Within DFT-PBEsol, CuAu-I ordered GaInAs2 (P-4m2) (-1% biaxial strain in the (001) plane) is found to have a strain normal to the (001) plane of 0.993 %.
Within DFT (LDA), BaMoP2O8 (C2/m) (+2% biaxial strain in the (001) plane, other dimensions held) is found to have a largest spin moment on one atom of 1.554 μB. As measured, unstrained BaMoP2O8 (monoclinic yavapaiite-type, C2/m) has an ordered moment of 1.42 μB (for Mo, 1.5 K, neutron powder diffraction).